[SCAN] In5GaP6 (P3m1, No. 156), ε = +1.5% along [0001], all other strain components zero: electron band mass = 0.08 m0
[r2SCAN] inverse spinel magnesium gallate (Imma, No. 74), [010] axis strained uniaxially by -0.8%: electron band mass = 0.28 m0
[r2SCAN] LiCoOsO4 (P4122, No. 91): highest spin magnetic moment among all atomic sites = 2.580 μ_B
[SCAN] Hf2ZrVO8 (Cmmm, No. 65), -3.6% (001) biaxial strain: net magnetic moment μ = 0.08 μB per atom
[MACE-MPA-0 (machine-learned potential)] theta-aluminium oxide, +2.25% [001]/[010] shear strain (remark: without LO-TO splitting): highest Γ-point phonon frequency = 796 1/cm; vs experimental value: unstrained Al2O3 (corundum, R-3c): highest zone-centre phonon 751 cm⁻¹ (ceramic, Raman backscattering)
[PBE] Nd2VCrO6 (P4/mmm, No. 123), pressurized to 4 GPa: net magnetic moment μ = 1.07 μB per atom
[LDA] TaMo (Cmmm, No. 65): cell volume per atom = 16.0 Å³/atom
[LDA] RbNaPb2Cl6 (P4/mmm, No. 123), pressurized to 3 GPa: electron band mass = 0.47 m0
[PBE] ZrTi3O8 (P2/m, No. 10), +3% (100) biaxial strain: unit cell dimension a = 4.532 Å, b-axis lattice constant = 3.147 Å, c lattice constant = 9.698 Å, mass density = 4.355 g cm⁻³, mean NN distance = 1.995 Å, d_min(O–first shell) = 1.971 Å
[PBEsol] PbC (R-3m): cell volume per atom = 21.2 Å³/atom
[PBE] Al2PAs (P213): bulk modulus B = 72 GPa
[PBE+D3(BJ)] rock-salt lutetium monosulfide (Fm-3m, No. 225): cell volume per atom = 18.8 Å³/atom; vs experimental value: volume 18.85 Å³/atom (diffraction)
[r2SCAN] YFeGe2O7 (C2/m, No. 12): highest spin magnetic moment among all atomic sites = 4.160 μ_B
[mBJ] TaO2F (P42/mmc), at 6 GPa: theoretical band gap = 3.57 eV; vs experimental value: TaO2F (perovskite-type with empty A site, Pm-3m) at ambient pressure: band gap 4.1 eV (powder, diffuse reflectance)
[rev-vdW-DF2] SnTiMoTe6 (Cm), +1% biaxial strain in the (001) plane: longest center-to-vertex distance in the Sn coordination polyhedron = 3.050 Å, strain perpendicular to the (001) plane = -0.317 %
[PBE0@PBE] InAl2N3 (Cmc21, No. 36), +2% (001) biaxial strain: theoretical band gap = 3.84 eV
[PBEsol+U] Ba2SrTi3O9 (P4mm, No. 99): electron band mass = 0.72 m0
[PBE] ZnTe (F-43m) (remark: doubtful): mean clamped-ion dielectric constant = 9.014; vs experimental value: electronic permittivity 7.28
[RPBE+D3] AlBAs2, nanosheet: average in-plane Young's modulus of the sheet = 71.25 N/m
[r2SCAN] Ti3MoN2 (Imm2), -3% biaxial strain in the (100) plane: cell volume per atom = 12.1 Å³/atom
[PBEsol] MnFeNi6 (P4/mmm, No. 123): net magnetic moment μ = 1.22 μB per atom
[PBEsol] Sr2HfTiO6 (P4/mmm, No. 123), +1.5% (110) biaxial strain: strain energy E_s = 6.518 meV atom⁻¹, average in-plane stress (σ_xx + σ_yy)/2 (tensile > 0) = 5.550 GPa
[rSCAN] TiTaRuCu (P4mm, No. 99): density of states N(E) averaged over approximately E_F ± 0.2 eV = 0.518 states/eV per atom, ⟨v_F⟩ = 2.814 10⁵ m/s
[PBEsol] Mg4Zn3O7 (Cm, No. 8), [001] axis strained uniaxially by +1.5%: longest center-to-vertex distance in the Mg coordination polyhedron = 2.126 Å, average Poisson strain = -0.323 %
[PBEsol] HfZrTi2W8 (P3m1, No. 156): density of states N(E) averaged over approximately E_F ± 0.4 eV = 0.585 states/eV per atom
[PBEsol] VPt7Si5Ge3 (Pm, No. 6): density of states N(E) averaged over approximately E_F ± 0.4 eV = 0.389 states/eV per atom
[PBE0@PBE] SrPbZr2O6 (Pmm2, No. 25): theoretical smallest direct gap = 5.617 eV
[PET-OMAD-S (machine-learned potential)] CdZn4SSe4 (R3m, No. 160): elastic stiffness c44 = 22.02 GPa, ν_H = 0.320, longitudinal wave velocity of the polycrystalline aggregate = 4.252 km s⁻¹, transverse acoustic velocity v_T in polycrystalline form = 2.189 km s⁻¹, θ_D^el = 257.4 K
[PBE] ZnTaSb2 (R3m, No. 160): density of states N(E) averaged over approximately E_F ± 0.2 eV = 0.813 states/eV per atom, ⟨v_F⟩ = 2.109 10⁵ m/s
[PBEsol] CsNaF2 (R-3m, No. 166), +1.5% (0001) biaxial strain (remark: doubtful): orientationally averaged effective hole mass (harmonic average) = 2.858 m0
[PBE] FeBSe3 (R-3c, No. 167) (remark: doubtful): enthalpy of formation = 0.00 eV per atom
[PBE] CaPbTe2 (P4/mmm, No. 123), +2.4% (001) biaxial strain: lowest Γ-point phonon frequency excluding acoustic modes (imaginary reported as negative) = 10.83 1/cm